First-principles data

Formula, Space group, Case, lab value, Theory, Remark, Result
Ba8Cu3Au3Zn2, P1, -, -, DFT-PBEsol, -, heat of formation -0.3 eV per atom
Cu2CoCrO4, P-3m1, spins parallel, -, LDA+U, -, maximum local spin moment 2.481 μB
Al2Ga2N3As, P3m1, uniaxial [0001] strain of -3.6%, -, PET-OMat-S (machine-learned potential), -, cell volume per atom 13 Å³/atom
C8H20AsLiO4, C2/c, external pressure of 9 GPa, -, rVV10, -, net magnetization 0.1 μB/atom
MnGeSe4, C2/m, -, -, DFT-PBEsol, -, mean density of states in a window of roughly ±0.2 eV centred on EF 0.336 states/eV per atom; degree of spin polarisation around EF 5.42 %; maximum local spin moment 3.248 μB
Ba3SrO4, Cmmm, -, -, DFT-HSE06, doubtful, conduction-band effective mass 0.51 m0
InBi, P4/nmm, +4.5% (100) biaxial strain, unstrained InBi (P4/nmm): volume 29.88 Å³/atom (diffraction), DFT-PBEsol, -, cell volume per atom 30 Å³/atom
M-YNbO4, -, -, -, DFT-r2SCAN, -, shear sound speed (polycrystalline) 3.388 km/s; Debye temperature ΘD from the average sound velocity 489.0 K
MnAt2, C2/m, -, -, MS1, -, net magnetization 0.0 μB/atom
AlFe2Si, Fm-3m, -, -, PBEsol+DMFT, -, highest long-lived on-site d-electron moment in the paramagnetic (PM) phase 0.208 μB; largest instantaneous d-shell moment m_inst 1.589 μB; quasiparticle mass enhancement 1/Z 1.360
montroydite (HgO), Pnma, -, -, HSE06+BSE, -, ground-state direct-exciton binding energy 0.566 eV
Ba3P2O2Te6, P-3m1, -, -, DFT-r2SCAN, doubtful: the gap is so narrow that the bands may be crossed or inverted, computed lowest direct bandgap 0.020 eV
rutile RuO2, -, +6.75% shear deformation between [100] and [001], -, PBEsol+SOC, -, mean density of states in a window of roughly ±0.2 eV centred on EF 0.600 states/eV per atom
V3SiO, Cmcm, -, -, DFT-r2SCAN, -, computed VBM–CBM gap 0.0 eV
Cu3GaS6, Cmmm, -, -, DFT (LDA), doubtful: it includes the strain energy of another functional's geometry, heat of formation -0.2 eV per atom
LiHg2InSe2S2, P-4, +2% (001) biaxial strain, -, PET-OMAD-S (machine-learned potential), -, E_strain 2.496 meV per atom; direction-averaged in-plane stress σip (positive for tension) 0.769 GPa
NbCdI4, C2/m, keeping the VCdI4 lattice, -, r2SCAN+D3(BJ), "doubtful: the cells may be in different spin or electronic states, so their differences needn't come from the stated change", average nearest-neighbour interatomic distance 2.858 Å; mean distance between the niobium site and the 6 closest atoms 2.864 Å
BaSrP2O6, Cm, -, -, DFT-HSE06, -, computed lowest direct bandgap 1.673 eV
PuGe3, Pm-3m, -, -, DFT-HSE06, not the ground state; doubtful, mean density of states in a window of roughly ±0.2 eV centred on EF 0.611 states/eV per atom; elastic modulus C11 85.87 GPa; elastic modulus C12 125.1 GPa; elastic modulus C44 54.86 GPa
Pd2Pt3Ni2, I4mm, -, -, DFT-PBEsol, -, mass per unit volume 15.95 g/cm³; average nearest-neighbour interatomic distance 2.591 Å; lattice parameter a 2.721 Å; c-axis length 25.75 Å; mean distance between the palladium site and the 12 closest atoms 2.723 Å
Rb2AgCrI6, P-3m1, magnetic moments reversed on every other (10-11) plane, -, DFT-HSE06, -, computed VBM–CBM gap 1.7 eV
MgLi2SiS4, I-42m, -, -, DFT-PBEsol, -, cell volume per atom 20 Å³/atom
TiGa4, Im-3m, -, -, MACE-MPA-0 (machine-learned potential), -, cell volume per atom 21 Å³/atom
SnCdSeTe, Pmmm, external pressure of 2 GPa, -, DFT (LDA), -, mean density of states in a window of roughly ±0.2 eV centred on EF 0.207 states/eV per atom